Calculated properties

## Ti<sub>4</sub>Co<sub>3</sub>Pd (No. 166)
EAM (force field) results
G<sub>H</sub>: 25.07 GPa
VRH-averaged elastic modulus E: 70.78 GPa
second-order elastic constant C<sub>11</sub>: 212.8 GPa
second-order elastic constant C<sub>12</sub>: 107.5 GPa
second-order elastic constant C<sub>13</sub>: 80.52 GPa
second-order elastic constant C<sub>33</sub>: 239.2 GPa

## Pt<sub>2</sub>CuGa (No. 123)
PET-OMat-S (machine-learned potential) results
G<sub>H</sub>: 67.11 GPa
VRH-averaged elastic modulus E: 179.8 GPa
second-order elastic constant C<sub>11</sub>: 264.9 GPa
second-order elastic constant C<sub>12</sub>: 154.0 GPa
second-order elastic constant C<sub>13</sub>: 150.8 GPa
second-order elastic constant C<sub>33</sub>: 238.5 GPa

## WGaSe4 (C2/m)
PET-OMat-S+D3(BJ) (machine-learned potential) results
G<sub>H</sub>: 24.70 GPa
VRH-averaged elastic modulus E: 65.36 GPa
largest normal-mode wavenumber at the simulation cell's Brillouin-zone center: 279.6 1/cm
polycrystalline Poisson's ratio ν (Hill average): 0.323
longitudinal sound velocity v<sub>l</sub> (polycrystalline): 3.567 km/s
speed of sound (shear waves, polycrystal): 1.823 km/s

## IrNiGe2 (Pmc21)
PET-OMat-S (machine-learned potential) results
G<sub>H</sub>: 61.73 GPa
VRH-averaged elastic modulus E: 162.8 GPa
polycrystalline Poisson's ratio ν (Hill average): 0.319
longitudinal sound velocity v<sub>l</sub> (polycrystalline): 4.575 km/s
speed of sound (shear waves, polycrystal): 2.360 km/s
Debye temperature from elastic constants: 320.1 K

## Sr2GaGeN (P21/m)
DFT-r2SCAN results
G<sub>H</sub>: 36.46 GPa
VRH-averaged elastic modulus E: 89.08 GPa
polycrystalline Poisson's ratio ν (Hill average): 0.222
longitudinal sound velocity v<sub>l</sub> (polycrystalline): 4.657 km/s
speed of sound (shear waves, polycrystal): 2.785 km/s
Debye temperature from elastic constants: 320.6 K

## MgCd<sub>2</sub>SSe<sub>2</sub> (No. 156)
PET-OMat-S (machine-learned potential) results
G<sub>H</sub>: 32.50 GPa
VRH-averaged elastic modulus E: 83.28 GPa
second-order elastic constant C<sub>11</sub>: 108.5 GPa
second-order elastic constant C<sub>12</sub>: 41.69 GPa
second-order elastic constant C<sub>13</sub>: 40.85 GPa
second-order elastic constant C<sub>33</sub>: 107.1 GPa

## Ca<sub>6</sub>SiGeO<sub>2</sub> (No. 225)
MACE-MPA-0+D3(BJ) (machine-learned potential) results
G<sub>H</sub>: 46.87 GPa
VRH-averaged elastic modulus E: 112.6 GPa
largest normal-mode wavenumber at the simulation cell's Brillouin-zone center: 366.5 1/cm
polycrystalline Poisson's ratio ν (Hill average): 0.201
longitudinal sound velocity v<sub>l</sub> (polycrystalline): 6.511 km/s
speed of sound (shear waves, polycrystal): 3.982 km/s

## HgSe (No. 36)
MACE-MPA-0 (machine-learned potential) results
G<sub>H</sub>: 12.58 GPa
VRH-averaged elastic modulus E: 34.14 GPa
polycrystalline Poisson's ratio ν (Hill average): 0.357
longitudinal sound velocity v<sub>l</sub> (polycrystalline): 2.753 km/s
speed of sound (shear waves, polycrystal): 1.298 km/s
Debye temperature from elastic constants: 138.3 K
experimental value: HgSe (F-43m): shear modulus 14.8 GPa (isotropic average of measured elastic constants), Poisson's ratio 0.361 (isotropic average of measured elastic constants); HgSe (zinc blende, F-43m): Debye temperature 152 K (from elastic constants)

## FeCoPt (I4mm)
MACE-MPA-0 (machine-learned potential) results
G<sub>H</sub>: 82.92 GPa
VRH-averaged elastic modulus E: 218.1 GPa
second-order elastic constant C<sub>11</sub>: 346.1 GPa
second-order elastic constant C<sub>12</sub>: 77.44 GPa
second-order elastic constant C<sub>13</sub>: 168.1 GPa
second-order elastic constant C<sub>33</sub>: 249.1 GPa

## Ni<sub>3</sub>Fe<sub>3</sub>Cu<sub>2</sub> (No. 65)
EAM (force field) results
G<sub>H</sub>: 54.76 GPa
VRH-averaged elastic modulus E: 144.5 GPa
largest normal-mode wavenumber at the simulation cell's Brillouin-zone center: 293.6 1/cm
polycrystalline Poisson's ratio ν (Hill average): 0.319
longitudinal sound velocity v<sub>l</sub> (polycrystalline): 4.926 km/s
speed of sound (shear waves, polycrystal): 2.539 km/s

## Sn<sub>6</sub>Si<sub>3</sub>Ge (No. 44)
PET-OMAD-S (machine-learned potential) results
G<sub>H</sub>: 21.24 GPa
VRH-averaged elastic modulus E: 56.07 GPa
largest normal-mode wavenumber at the simulation cell's Brillouin-zone center: 389.2 1/cm
energy of mixing ΔE<sub>mix</sub> (reference states: Sn<sub>3</sub>Si<sub>2</sub> and Sn<sub>3</sub>Ge<sub>2</sub>, both in space group Imma): 1.678 meV per atom
polycrystalline Poisson's ratio ν (Hill average): 0.320
Vickers hardness (empirical model): 3.207 GPa

## RaZnPF (No. 129)
PET-MAD-S 1.6 (machine-learned potential) results
G<sub>H</sub>: 20.44 GPa
VRH-averaged elastic modulus E: 54.09 GPa
second-order elastic constant C<sub>11</sub>: 81.72 GPa
second-order elastic constant C<sub>12</sub>: 29.48 GPa
second-order elastic constant C<sub>13</sub>: 41.27 GPa
second-order elastic constant C<sub>33</sub>: 71.81 GPa

## Y<sub>5</sub>HfN<sub>6</sub> (No. 12)
PET-OMAD-S (machine-learned potential) results
G<sub>H</sub>: 137.4 GPa
VRH-averaged elastic modulus E: 333.2 GPa
polycrystalline Poisson's ratio ν (Hill average): 0.213
longitudinal sound velocity v<sub>l</sub> (polycrystalline): 7.240 km/s
speed of sound (shear waves, polycrystal): 4.374 km/s
Debye temperature from elastic constants: 602.8 K

## Sc5Pt4Zn (P4/mmm)
PET-OMat-S (machine-learned potential) results
G<sub>H</sub>: 40.59 GPa
VRH-averaged elastic modulus E: 109.3 GPa
second-order elastic constant C<sub>11</sub>: 159.0 GPa
second-order elastic constant C<sub>12</sub>: 106.5 GPa
second-order elastic constant C<sub>13</sub>: 99.04 GPa
second-order elastic constant C<sub>33</sub>: 140.6 GPa

## Hf<sub>2</sub>CrIn (No. 123)
PET-OMat-S (machine-learned potential) results
G<sub>H</sub>: 35.57 GPa
VRH-averaged elastic modulus E: 96.03 GPa
second-order elastic constant C<sub>11</sub>: 180.8 GPa
second-order elastic constant C<sub>12</sub>: 77.12 GPa
second-order elastic constant C<sub>13</sub>: 96.60 GPa
second-order elastic constant C<sub>33</sub>: 102.3 GPa

## Pd<sub>3</sub>PtZn<sub>2</sub> (No. 123)
PET-OMat-S (machine-learned potential) results
G<sub>H</sub>: 52.51 GPa
VRH-averaged elastic modulus E: 142.0 GPa
second-order elastic constant C<sub>11</sub>: 228.2 GPa
second-order elastic constant C<sub>12</sub>: 105.5 GPa
second-order elastic constant C<sub>13</sub>: 147.2 GPa
second-order elastic constant C<sub>33</sub>: 181.0 GPa